Calculated properties

Formula, Symmetry, Case, Theory, Remark, Result, observed
ZnCd3O4, Pm-3m, -, GGA-PBE, -, V/N 12.9 Å³ per atom, -
LuS2Tl, "R-3m, #166", uniaxially strained by +1% along [0001], GGA-PBE, -, calculated band gap 1.13 eV, -
AlGaInN3, "P3m1, #156", -, GGA-PBEsol, -, V/N 12.4 Å³ per atom, -
AlLiLu4S8, "F-43m, #216", -, GGA-PBEsol, -, heat of formation -1.80 eV atom⁻¹, -
CdI3K, "Pm-3m, #221", -, WC, -, N(E) within ~0.2 eV of EF 0.356 states/eV per atom, -
NbSi4Ti3, "Pmmm, #47", -, PET-OMat-S (machine-learned potential), -, lowest optical-branch frequency at the BZ center (negative for an imaginary mode) -26.69 1/cm, -
magnesium manganite, "Fddd, #70", -, PBE+U, -, V/N 11.3 Å³ per atom, MgMn2O4 (I41/amd): volume = 10.88 Å³/atom (diffraction)
Co2Fe5NiPd2, "Amm2, #38", uniaxially strained by -1% along [100], EAM (force field), doubtful: it relaxed to a cell whose proportions differ from the given one's by over 8%, strain energy 0.224 meV/atom; tension-positive uniaxial stress -0.597 GPa, -
SrPbTi2O6, P4/mmm, "+1.5% biaxial strain in the (001) plane, other dimensions held", r²SCAN, -, strain energy 6.769 meV/atom; mean biaxial stress (tension positive) 6.205 GPa, -
AgBrClNa, "R3m, #160", -, GGA-PBEsol, -, directionally averaged hole effective mass (harmonic mean) 1.101 m₀, -
beta-Zn2V2O7, C2/m, -1.2% uniaxial strain along [100], DFT-LDA, -, V/N 11.6 Å³ per atom, unstrained Zn2V2O7 (C2/m): volume = 12.71 Å³/atom (diffraction)
Al3AsPSb, "Imm2, #44", -, PET-OMAD-S+D3(BJ) (machine-learned potential), -, heat of formation -0.26 eV atom⁻¹, -
AuGaTe2, "P3m1, #156", biaxially strained by -1% in the (0001) plane, DFT-LDA, doubtful, mean carrier speed at the Fermi energy 3.713 10⁵ m/s, -
KNaTaNbO6, Pmmm, -0.8% biaxial strain in the (100) plane, MACE-MPA-0 (machine-learned potential), -, V/N 12.8 Å³ per atom, -
AgOsS3, "R3c, #161", -, revPBE, -, N(E) within ~0.2 eV of EF 0.689 states/eV per atom, -
ordered In0.8Ga0.2As, "Imm2, #44", -, PET-OMAD-S (machine-learned potential), -, bulk modulus B0 54 GPa, -